Computed values

Task: estimate the SevenNet-l3i5 (machine-learned potential) result for ordered MgS₀.₅Se₀.₅ [No. 115] (under uniaxial strain of -1.6% in the [001] direction).
Answer: volume 24.9 Å³/atom

Q: What does SevenNet-l3i5 (machine-learned potential) give for Ti₂TaNi₂PdGe₃ [No. 38] ((001) biaxial strain, ε = -1.5%)?
A: The volume is 14.4 Å³/atom.

Q: What does DFT (PBEsol) give for V₂AlC MAX phase [No. 194] (under uniaxial strain of -1.2% in the [11-20] direction)?
A: The volume is 11.6 Å³/atom.

Q: What does vdW-DF-cx give for TaTiSi2 [Cmmm]?
A: The volume is 15.2 Å³/atom.

Task: estimate the DFT (PBEsol) result for NaSr₂TaS₆ [No. 225].
Answer: volume 23.5 Å³/atom

Task: estimate the SevenNet-l3i5 (machine-learned potential) result for BiAlO₂Te [No. 107].
Answer: volume 19.7 Å³/atom

Q: What does DFT (PBEsol) give for HfZr₂N₃ [No. 63]?
A: The volume is 11.6 Å³/atom.

Q: What does DFT (PBEsol) give for rock-salt AlP [No. 225]?
A: The volume is 16.0 Å³/atom.

Task: estimate the DFT (PBEsol) result for ZrSi₅C₆ [No. 156].
Answer: volume 11.3 Å³/atom

Task: estimate the MS2 result for ordered CsAl₀.₅Ga₀.₅S₂ [No. 5] ((001) biaxial strain, ε = +1.2%).
Answer: volume 32.1 Å³/atom

Experiment gives unstrained LiCuVO4 (Imma) a volume of 10.29 Å³/atom (diffraction).
Task: estimate the DFT-LDA result for orthorhombic LiCuVO₄ ((010) biaxial strain, ε = -4.5%) (remark: doubtful: the cell isn't fully relaxed).
Answer: volume 9.1 Å³/atom

Q: What does DFT (PBEsol) give for ordered Cd₀.₂₅Zn₀.₇₅S₀.₅Te₀.₅ [No. 35]?
A: The volume is 24.7 Å³/atom.

Task: estimate the optB88-vdW result for Fe₃NiP₄ [No. 6] (under uniaxial strain of -1.5% in the [100] direction).
Answer: volume 11.7 Å³/atom

Q: What does SevenNet-l3i5 (machine-learned potential) give for ordered Sr₀.₅Ba₀.₅TiO₃ [No. 225]?
A: The volume is 12.7 Å³/atom.

Q: What does DFT (PBE) give for Co₂ZnC [No. 225]?
A: The volume is 9.8 Å³/atom.

Task: estimate the DFT (PBE) result for InGaPSb [Pm] (+1.5% biaxial strain in the (001) plane).
Answer: volume 28.7 Å³/atom

Q: What does PET-OMat-S (machine-learned potential) give for PtAs2O6 [P-31m]?
A: The volume is 11.2 Å³/atom.

Task: estimate the GFN1-xTB (tight binding) result for HfTi3O8 [Pmmm].
Answer: volume 9.8 Å³/atom

As measured, unstrained AlTaO4 (C2/m) has a volume of 11.73 Å³/atom (diffraction).
Task: estimate the DFT (PBEsol) result for AlTaO₄ [No. 36] ((001) biaxial strain, ε = +1.5%).
Answer: volume 12.0 Å³/atom

Task: estimate the r2SCAN meta-GGA result for ordered InSb₀.₂₅P₀.₇₅ [No. 215].
Answer: volume 27.9 Å³/atom

Task: estimate the PET-OMAD-S (machine-learned potential) result for Ti8Si7Ge [P2/m] (remark: doubtful).
Answer: volume 14.3 Å³/atom

Task: estimate the PET-OMAD-S (machine-learned potential) result for SnGeSi14 [P-42m].
Answer: volume 20.9 Å³/atom

Q: What does DFT (PBEsol) give for AuIn₂Sb₂ [No. 15]?
A: The volume is 24.5 Å³/atom.

In the lab, Ni2In (P63/mmc) at ambient pressure shows a volume of 13.56 Å³/atom (diffraction).
Q: What does DFT (PBE) give for B82 Ni₂In (at 2.5 GPa)?
A: The volume is 13.8 Å³/atom.